Simulation summary

Task: estimate the MACE-MPA-0 (machine-learned potential) result for SrPt$_{2}$ZnAl (I$\bar{4}$m2).
Answer: elastic constant C44 33.30 GPa, Poisson's ratio (Hill average) 0.357, longitudinal speed of sound in a polycrystal 3.598 km/s, transverse speed of sound in a polycrystal 1.698 km/s and elastic Debye temperature 208.6 K

Task: estimate the PET-OMAD-S (machine-learned potential) result for Cu$_{2}$HgCl$_{3}$I (P1).
Answer: volume 25.6 Å³ per atom

Task: estimate the HISS+SOC result for AuAg$_{2}$Sn (I$\bar{4}$m2).
Answer: calculated band gap 0.00 eV

Q: What does evGW@r2SCAN give for ordered PbSnSe$_{0.5}$S$_{0.5}$Te (Pm) (remark: doubtful: the cells may differ in a second way, such as a distortion that only some of them made, so their differences needn't come from the stated change)?
A: The calculated band gap is 0.47 eV.

Q: What does r²SCAN give for Ca$_{4}$Po$_{3}$Te (Pm$\bar{3}$m) (under biaxial strain of +1.2% in the (001) plane)?
A: The energy relative to the unstrained cell is 2.700 meV/atom and the mean in-plane stress, positive in tension is 1.015 GPa.

Task: estimate the HSE result for BeCdGe2As4 (I-4) (-1% uniaxial strain along [001]).
Answer: calculated band gap 1.04 eV

Q: What does GFN1-xTB (tight binding) give for alpha-titanium (P6$_{3}$/mmc) (sheared by +3.6% between the [0001] and [11$\bar{2}$0] axes)?
A: The energy relative to the unstrained cell is 3.410 meV/atom and the shear stress is 1.657 GPa.

Q: What does r²SCAN give for IrAlCu$_{2}$ (P4mm)?
A: The energy of formation is -0.34 eV per atom.

Task: estimate the TPSSh result for germanium(IV) sulfide (P2$_{1}$/c).
Answer: calculated band gap 3.21 eV
Measurements on GeS2 (phase not stated) find a band gap of 3.4 eV.

Task: estimate the PET-OMat-S (machine-learned potential) result for BaCaMg$_{6}$La$_{4}$ (I4/mmm).
Answer: energy of formation -0.09 eV per atom

Q: What does GGA-PBEsol give for K2MgZrS4 (P2/m)?
A: The mean electron mass is 0.55 electron masses.

Task: estimate the rVV10 result for Hf$_{2}$TaSe$_{2}$Te$_{4}$ (P3m1).
Answer: elastic constant C33 45.51 GPa, elastic constant C44 13.81 GPa and Poisson's ratio (Hill average) 0.229

Q: What does GGA-PBEsol give for Cu2SnO3 (Imm2) (remark: without LO-TO splitting)?
A: The top optical phonon is 560 cm⁻¹.

Q: What does OFR2 give for ordered Sr$_{0.5}$Ca$_{0.5}$Se$_{2}$ (C2)?
A: The energy of mixing from SrSe2 and CaSe2 in the C2/c structure is 1.965 meV/atom.

Task: estimate the rev-vdW-DF2 result for β-molybdenum monoboride (under biaxial strain of -0.8% in the (001) plane).
Answer: volume 10.2 Å³ per atom
Measurements on unstrained MoB (I41/amd) find a volume of 10.23 Å³/atom (diffraction).

Task: estimate the GGA-PBEsol result for VMnRu$_{2}$ (P4/mmm) (remark: without LO-TO splitting).
Answer: top optical phonon 278 cm⁻¹

Task: estimate the r2SCANh result for ordered Cd$_{0.75}$Zn$_{0.25}$Se (Amm2).
Answer: calculated smallest direct gap 1.661 eV

Q: What does r²SCAN give for La2PtGa (P4/mmm)?
A: The resistivity times mean free path, ρλ (along c) is 19.21 10⁻¹⁶ Ω m².

Task: estimate the r²SCAN result for PbSi$_{2}$CGe$_{2}$ (P3m1) (under biaxial strain of +3% in the (11$\bar{2}$0) plane).
Answer: volume 21.4 Å³ per atom

Q: What does PET-OMAD-S (machine-learned potential) give for chalcopyrite AgAlSe2 (I-42d) (-1% uniaxial strain along [100])?
A: The energy relative to the unstrained cell is 0.226 meV/atom and the uniaxial stress, positive in tension is -0.302 GPa.

Q: What does r²SCAN give for YCu2Sn (Fm-3m)?
A: The resistivity at 300 K is 14.0 μΩ cm.

Task: estimate the HSE result for MoAu3Zn2 (P4/mmm) (on the lattice of MoRh3Zn2).
Answer: density of states within about 0.2 eV of the Fermi level 0.347 states/eV per atom

Q: What does HSE give for Cu$_{2}$HgSiSTeSe$_{2}$ (Cm)?
A: The mean electron mass is 0.13 electron masses.

Task: estimate the r²SCAN result for Mg$_{2}$ScNi$_{3}$ (P4/mmm) (remark: without LO-TO splitting).
Answer: top optical phonon 337 cm⁻¹

Task: estimate the r2SCAN+SOC result for Rh$_{2}$SbAsSe$_{2}$ (P2$_{1}$).
Answer: energy of formation -0.62 eV per atom

Task: estimate the GGA-PBEsol result for ordered Mg$_{0.4}$Zn$_{0.6}$S (I4/mmm).
Answer: energy of formation -0.92 eV per atom

Q: What does HSE give for chalcopyrite magnesium germanium phosphide (remark: without LO-TO splitting)?
A: The top optical phonon is 393 cm⁻¹.

Q: What does GGA-PBEsol give for Ta8Hg (I4/mmm)?
A: The density of states within about 0.2 eV of the Fermi level is 0.817 states/eV per atom.

Q: What does r2SCAN+D3(BJ) give for yttrium orthoaluminate (Imma)?
A: The volume is 10.0 Å³ per atom.
Experimentally, YAlO3 (P63/mmc) has a volume of 12.34 Å³/atom (diffraction).

Task: estimate the PBEsol+DMFT result for TiW$_{2}$N$_{3}$ (P6$_{3}$mc).
Answer: calculated band gap 0.00 eV

Q: What does LDA (VWN) give for LiPdH (P4/mmm)?
A: The calculated band gap is 0.00 eV.

Q: What does GGA-PBEsol give for KVF$_{2}$Cl$_{2}$ (P4/mmm)?
A: The bulk modulus is 54 GPa.